Q: What does GGA-PBEsol give for a neutral Hf vacancy (site 1 of 2) in ordered Hf₀.₇₅Zr₀.₂₅O₂ (Pmm2) (24 atoms/cell)?
A: The mean outward shift of the defect site's first shell of neighbours is 0.138 Å and the largest shift of a host atom is 0.180 Å.

Task: estimate the GGA-PBE result for a neutral Se antisite on the Ga site in a sheet of GaSe (36 atoms/cell) (remark: doubtful).
Answer: work function 5.12 eV

Task: estimate the PBE+D3(BJ) result for SnGeSb₄Se₈ (Cm).
Answer: lattice constant a 25.98 Å, lattice constant b 4.025 Å, lattice constant c 6.973 Å, density 5.992 g/cm³, mean distance to the nearest neighbour 2.780 Å and β of the conventional cell 95.12 °

Q: What does TPSS give for the VScSi₂ (100) surface (Pmn2₁) (d_slab = 7.2 Å)?
A: The work function is 3.83 eV.

Task: estimate the rSCAN result for L12 Fe3Pt (Pm-3m).
Answer: density of states within about 0.4 eV of the Fermi level 0.888 states/eV per atom, spin polarisation near the Fermi level -70.94 % and largest spin moment on one atom 3.048 μB
In the lab, it shows an ordered moment of 2.7 μB (for Fe).

Q: What does LAK give for K incorporated on the La sublattice in VLaGe₃ (P6₃/mmc) (site fraction 1/6)?
A: The density of states within about 0.4 eV of the Fermi level is 0.403 states/eV per atom.

Q: What does r²SCAN give for O incorporated on the N sublattice (site 3 of 3) in Zr₆CN₅ (P2/m) (site fraction 1/10)?
A: The substitution energy is -1.59 eV.

Q: What does GGA-PBEsol give for Ga substituting for Cd (next to 1 S and 3 Se) in Cd2SSe (P3m1) (1 in 18)?
A: The substitution energy is 0.57 eV.

Task: estimate the LDA result for InAlSnGeO₆ (R3) (remark: doubtful: it includes the strain energy of another functional's geometry).
Answer: formation energy -2.09 eV per atom

Task: estimate the LDA result for the TiZrGeSi₃ (100) surface (C2) (d_slab = 8.7 Å).
Answer: density of states within about 0.2 eV of the Fermi level 0.482 states/eV per atom

Q: What does PET-OMat-S (machine-learned potential) give for ordered Ge₀.₇₅Si₀.₂₅ (R3m)?
A: The volume is 22.9 Å³ per atom.

Task: estimate the r²SCAN result for the CoFe₄ (100) surface (C2/m) (d_slab = 10.4 Å) (remark: doubtful).
Answer: density of states within about 0.2 eV of the Fermi level 1.747 states/eV per atom

Q: What does AM05 give for NbTiSrBaO₆ (F4̄3m)?
A: The formation energy is -3.15 eV per atom.

Q: What does r²SCAN give for WSSe (P-3m1)?
A: The hole mass (harmonic mean over directions) is 0.707 m_e.

Task: estimate the rSCAN result for the (110) surface of fluorite-type PtAl2 (Fm-3m) (8.4 Å film).
Answer: density of states within about 0.2 eV of the Fermi level 0.378 states/eV per atom

Task: estimate the PBE0@PBE result for B1 NaCl.
Answer: calculated smallest direct gap 7.299 eV
In experiments on it, the band gap is 8.6 eV (NaCl structure).